DFT results

Calculations on rhombohedral BaZn₂Ni (R3̄m) with r2SCAN+rVV10+SOC yield a volume of 22.1 A^3/atom.

Calculations on rhombohedral CaMgBiI (R3̄m) with r2SCAN+D3(BJ) yield a volume of 34.1 A^3/atom.

With r2SCAN meta-GGA, we obtain for cubic Ti₅Cu₃ (Im3̄m) a volume of 14.8 A^3/atom.

With r2SCAN+rVV10, we obtain for Rb2SnAs2 (Ibam) a volume of 36.0 A^3/atom. Experimentally, Rb2SnAs2 (Ibam) has a volume of 36.15 Å³/atom (diffraction).

With PBEsol+D3, we obtain for monoclinic MgHgZnCdTe₄ (Cm) ((010) biaxial strain, ε = -2%) a volume of 31.7 A^3/atom.

Calculations on Ga4Ge2TeSe (I-4) with HSEsol+SOC yield a volume of 24.6 A^3/atom.

Calculations on YB (Cmcm) with HSE06 hybrid DFT yield a volume of 18.4 A^3/atom.

With EAM (force field), we obtain for tetragonal Ti₂W (I4/mmm) ((001) biaxial strain, ε = +1.5%) a volume of 17.1 A^3/atom.

Calculations on tetragonal SrAu₂O₄ (I4₁/a) with HISS+SOC yield a volume of 13.8 A^3/atom. As measured, it has a volume of 13.88 Å³/atom (diffraction).

With SevenNet-0 (machine-learned potential), we obtain for hexagonal hafnium lead carbide (P6₃/mmc) a volume of 18.2 A^3/atom.

With SevenNet-l3i5 (machine-learned potential), we obtain for CeTaSbO (P4/nmm) a volume of 20.1 A^3/atom.

Calculations on orthorhombic Cd₂Be₂S₃Se (Amm2) (under 2.5 GPa) with r2SCAN meta-GGA yield a volume of 19.4 A^3/atom.

Calculations on Cu3Au-type NbIr₃ with DFT (PBEsol) yield a volume of 14.6 A^3/atom. Experimentally, it has a volume of 14.75 Å³/atom (diffraction).

Calculations on orthorhombic Ta₃NbV₄Al₄ (Pmm2) with r2SCAN+SOC yield a volume of 15.4 A^3/atom.

Calculations on Li4NI (R-3m) with HSE06 hybrid DFT yield a volume of 15.4 A^3/atom.

With AM05, we obtain for monoclinic zirconium diselenide (P2₁/m) a volume of 22.7 A^3/atom.

Calculations on SrGeF6 (R-3m) with PBEsol+U yield a volume of 12.5 A^3/atom.

With DFT-LDA, we obtain for tetragonal AlTlSb₂ (I4̄2d) a volume of 31.7 A^3/atom.

Calculations on cubic Hf₃ZrN (Pm3̄m) with vdW-DF-C09 yield a volume of 17.9 A^3/atom.

Calculations on B3 aluminum arsenide ((111) biaxial strain, ε = -1%) with r2SCAN meta-GGA yield a volume of 22.5 A^3/atom. In experiments on unstrained AlAs (F-43m), the volume is 22.67 Å³/atom (diffraction).

With HSE06 hybrid DFT, we obtain for orthorhombic IrAsTe (Pmn2₁) ((100) biaxial strain, ε = +1%) a volume of 20.6 A^3/atom.

Calculations on In2AgSn2 (P-3m1) with SOGGA yield a volume of 25.2 A^3/atom.

Calculations on rhombohedral YZrN₂ (R3̄m) with rev-vdW-DF2 yield a volume of 13.1 A^3/atom.

With PET-OMAD-S (machine-learned potential), we obtain for monoclinic Sn₂Si₅Ge (Pm) a volume of 23.6 A^3/atom.

Calculations on trigonal InAlN₂ (P3m1) ((112̄0) biaxial strain, ε = -0.5%) with OFR2 yield a volume of 12.9 A^3/atom.

Calculations on NiAs-type titanium arsenide (under 6 GPa) with HSE06 hybrid DFT yield a volume of 16.6 A^3/atom.

Calculations on YSc2In2N5 (C2/m) with DFT (PBEsol) yield a volume of 12.4 A^3/atom.

Calculations on monoclinic LaMgNi₂Ga₂ (C2/m) with r2SCAN meta-GGA yield a volume of 18.0 A^3/atom.

Calculations on Ti3C2Si (P63/mmc) with HSE06 hybrid DFT yield a volume of 11.8 A^3/atom. Experimentally, it has a volume of 12.06 Å³/atom (diffraction).

With r2SCAN meta-GGA, we obtain for hexagonal ScTiB₄ (P6/mmm) a volume of 9.2 A^3/atom.

With DFT (PBEsol), we obtain for rhombohedral Pb₂Ge₂STe₃ (R3m) ((0001) biaxial strain, ε = +3.6%) a volume of 28.7 A^3/atom.

Calculations on trigonal GaAlBP₃ (P3m1) (under 8 GPa) with DFT (PBEsol) yield a volume of 16.1 A^3/atom.